Computed values

- GeSn7 (P-43m), +1.6% uniaxial strain along [110]: optB88-vdW calculated VBM–CBM gap 0.00 eV
- PbZnSeTe (R3m): PBE calculated VBM–CBM gap 0.92 eV
- GdAgGe2O6 (C2/c): PBE+U unit-cell parameter a 10.66 Å, lattice constant b 10.09 Å, unit cell dimension c 5.725 Å, cell angle beta (conventional cell) 107.8 deg
- SrSnO3 (Pm-3m, no. 221), at the lattice parameters of SrRuO3: HSEsol calculated VBM–CBM gap 4.80 eV [lab value: unstrained SrSnO3 (orthorhombic perovskite, Pnma): band gap = 4.27 eV (indirect)]
- InGa2AlO6 (Cm, no. 8), +1.5% biaxial strain parallel to (010): HSE06@PBE calculated minimum direct energy gap 3.481 eV
- RbCaBr2I (Pmma, no. 51), uniaxially strained by +2.4% along [001]: PBE electron band mass 0.36 m_e
- Ba2ZrTiO6 (P4/mmm, no. 123): PBEsol volume 13.6 Å^3/atom
- Co2Pt2PdNi (C2/m, no. 12), -0.5% biaxial strain parallel to (001): WC density of states within about 0.2 eV of the Fermi energy 1.094 states/eV per atom, spin polarisation of the electronic states near the Fermi level -58.03 %, maximum site-projected spin moment 1.961 Bohr magnetons
- In3GaTeSe3 (P3m1, no. 156), uniaxially strained by +2% along [0001]: PET-MAD-S 1.6+D3(BJ) (machine-learned potential) energy difference ΔE with respect to the unstrained lattice 1.262 meV per atom, tension-positive uniaxial stress 0.645 GPa
- GeSe, nanosheet, at the lattice parameters of GeS: rev-vdW-DF2 hole effective mass (harmonic mean over directions) 0.137 m_e
- SnGeSi2O8 (P1, no. 1), +1% biaxial strain parallel to (001): PBE electron band mass 0.67 m_e
- MnFe2CoNi2 (P2/m), +0.8% uniaxial strain along [010]: PBE unit-cell parameter a 4.154 Å, lattice constant b 2.784 Å, unit cell dimension c 6.223 Å, theoretical density 8.102 g cm⁻³, mean nearest-neighbour (NN) spacing 2.459 Å, shortest bond length from Co to its first coordination sphere 2.485 Å
- RuNiGe2 (P21, no. 4), +1.5% biaxial strain parallel to (010): PBE energy difference ΔE with respect to the unstrained lattice 4.018 meV per atom, mean in-plane normal stress in the tension-positive convention 3.156 GPa
- Si5C4Ge (Imm2, no. 44), -0.75% biaxial strain parallel to (001): SCAN density of states within about 0.2 eV of the Fermi energy 0.079 states/eV per atom
- Sr4RhSbO8 (C2/m), +0.75% uniaxial strain along [010]: PBEsol energy difference ΔE with respect to the unstrained lattice 0.559 meV per atom, tension-positive uniaxial stress 1.664 GPa
- TiNbSi2 (Immm, no. 71), uniaxially strained by -2.4% along [010]: PBEsol lowest zone-centre optic mode frequency (negative when imaginary) 89.35 cm⁻¹
- VOBr, nanosheet, at the lattice parameters of TiOBr: WC magnetization M 0.67 Bohr magnetons per atom
- PtSi (P63mc, no. 186): LDA density of states within about 0.2 eV of the Fermi energy 0.317 states/eV per atom, average electron speed at the Fermi level 9.290 10⁵ m/s, energy per atom referenced to the Pnma structure 419.9 meV per atom
- SbBa3 (Fm-3m, no. 225): SCAN ΔHf -0.31 eV atom⁻¹
- NbAg (P4/nmm, no. 129), -1% biaxial strain parallel to (001): MS2 density of states within about 0.2 eV of the Fermi energy 0.784 states/eV per atom, average electron speed at the Fermi level 4.098 10⁵ m/s
- BaHgO2 (R-3m, no. 166): HSE06@PBE calculated minimum direct energy gap 4.208 eV
- HfWO5 (I4mm, no. 107), at 20 GPa: PBE+SOC volume 14.2 Å^3/atom
- B1 RbBr, uniaxially strained by -1% along [001]: r2SCAN+D3(BJ) volume 40.1 Å^3/atom [lab value: unstrained RbBr (Fm-3m): volume = 40.65 Å³/atom (diffraction)]
- Ga2AlB3N6 (Amm2, no. 38): r2SCAN+D3(BJ) calculated VBM–CBM gap 2.54 eV